Calculated properties

Crystal	Symmetry	Method	Volume [Å3/atom]	experiment
AgAu₂Sn	No. 123	MACE-MPA-0 (machine-learned potential)	20	-
NbSe2	P63mc	r2SCAN+D3(BJ)	22	NbSe2 (P-6m2): volume = 22.24 Å³/atom (diffraction)
BrCuHgI	No. 156	DFT-PBEsol	31	-
Au₈Ti	No. 139	DFT (r2SCAN)	17	-